Calculated properties

According to HSE06 hybrid DFT, Ni2P (space group #189) has a mean atomic volume of 10.7 Å³/atom. Experimentally, Ni2P (P-62m) has a volume of 11.17 Å³/atom (diffraction).
At the vdW-DF3-opt2 level, ThOTe (space group P4/nmm) shows a mean atomic volume of 21.5 Å³/atom. Experimentally, it has a volume of 21.47 Å³/atom (diffraction).
At the r²SCANh level, cotunnite (PbCl2) shows a mean atomic volume of 26.7 Å³/atom. When it is measured, the volume is 25.91 Å³/atom (diffraction).
According to HSE06 hybrid DFT, RbSb (space group #19) has a mean atomic volume of 43.8 Å³/atom. Experimentally, it has a volume of 42.17 Å³/atom (diffraction).
At the revTPSS level, avicennite (Tl2O3) shows a mean atomic volume of 15.1 Å³/atom. Experiment gives it a volume of 14.61 Å³/atom (diffraction).
According to rev-vdW-DF2, A15 V3Ge has a mean atomic volume of 13.2 Å³/atom. In the lab, it shows a volume of 13.48 Å³/atom (diffraction).
At the r2SCAN meta-GGA level, Ba9SrTi10O30 (space group #75) shows a mean atomic volume of 12.9 Å³/atom.
At the BEEF-vdW level, Ti2SnC MAX phase shows a mean atomic volume of 15.1 Å³/atom.
At the BLYP level, Re3B (space group #63) shows a mean atomic volume of 13.0 Å³/atom. In experiments on it, the volume is 12.21 Å³/atom (diffraction).
At the rVV10 level, A15 Cr3Ir shows a mean atomic volume of 12.9 Å³/atom. When it is measured, the volume is 12.85 Å³/atom (diffraction).
According to AM05, B33 ZrNi (space group Cmcm) has a mean atomic volume of 16.1 Å³/atom. In the lab, it shows a volume of 16.65 Å³/atom (diffraction).
At the DFT (PBEsol) level, Ba2YInTe5 (space group #36) shows a mean atomic volume of 35.0 Å³/atom. Experiment gives it a volume of 35.49 Å³/atom (153 K, diffraction).
According to SCAN, Na3Si17 (space group Fd-3m) has a mean atomic volume of 19.7 Å³/atom.
At the MS2 level, trigonal Cs3Sb2Cl9 (space group #150) shows a mean atomic volume of 34.2 Å³/atom. Experimentally, it has a volume of 33.68 Å³/atom (diffraction).
At the DFT-LDA level, C15 ErPt2 shows a mean atomic volume of 17.6 Å³/atom. Experimentally, it has a volume of 18.11 Å³/atom (diffraction).
At the r2SCAN meta-GGA level, defect chalcopyrite ZnGa2S4 (space group I-4) shows a mean atomic volume of 21.0 Å³/atom.
According to HSE06 hybrid DFT, full-Heusler Ni2NbSn has a mean atomic volume of 14.4 Å³/atom. In the lab, it shows a volume of 14.74 Å³/atom (diffraction).
At the r²SCANh level, CsCl-type ScPd shows a mean atomic volume of 17.8 Å³/atom. In the lab, ScPd (Pm-3m) shows a volume of 17.69 Å³/atom (diffraction).
According to RPBE, CrF3 (space group #167) has a mean atomic volume of 13.4 Å³/atom.
At the optB88-vdW level, AlB2-type MgB2 (space group P6/mmm) shows a mean atomic volume of 9.6 Å³/atom. As measured, MgB2 (P6/mmm) has a volume of 9.68 Å³/atom (diffraction).
At the optB88-vdW level, NdVO4 (space group I41/amd) shows a mean atomic volume of 14.7 Å³/atom. Experimentally, it has a volume of 14.39 Å³/atom (diffraction).
According to PBE+D3, rock-salt CaSe (space group #225) has a mean atomic volume of 25.3 Å³/atom.
According to PET-MAD (a learned potential that was trained on r²SCAN), at its own relaxed structure and not DFT's, Pd2HfGa (space group #225) has a mean atomic volume of 16.1 Å³/atom.
At the LAK level, Ga4SnSe7 (space group #7) shows a mean atomic volume of 28.4 Å³/atom. Experimentally, it has a volume of 26.25 Å³/atom (293 K, diffraction).
At the r2SCAN meta-GGA level, rock-salt LaN (space group #225) shows a mean atomic volume of 18.8 Å³/atom. As measured, it has a volume of 18.50 Å³/atom (diffraction).
According to BEEF-vdW, CsErZnTe3 (space group #63) has a mean atomic volume of 37.8 Å³/atom. Measurements on it find a volume of 35.01 Å³/atom (153 K, diffraction).
At the HSE06+D3 level, beta-BeI2 shows a mean atomic volume of 31.0 Å³/atom. Experiment gives BeI2 (I41/acd) a volume of 33.01 Å³/atom (diffraction).
At the HSEsol level, bytízite (Cu3SbSe3) shows a mean atomic volume of 20.2 Å³/atom. Measurements on it find a volume of 20.70 Å³/atom (diffraction).
According to vdW-DF2, Cs2CrO4 (space group #62) has a mean atomic volume of 22.6 Å³/atom. When it is measured, the volume is 20.71 Å³/atom (diffraction).
At the PBEsol, at 300 K with vibrations, on the crystal relaxed again in that level, hcp Lu shows a mean atomic volume of 27.7 Å³/atom. When Lu (P63/mmc) is measured, the volume is 29.50 Å³/atom (diffraction).
According to rVV10, TbN (space group #225) has a mean atomic volume of 15.4 Å³/atom. In experiments on it, the volume is 15.01 Å³/atom (diffraction).
At the r²SCAN+D3 level, orthorhombic FeTe2 shows a mean atomic volume of 20.8 Å³/atom. When it is measured, the volume is 21.44 Å³/atom (diffraction).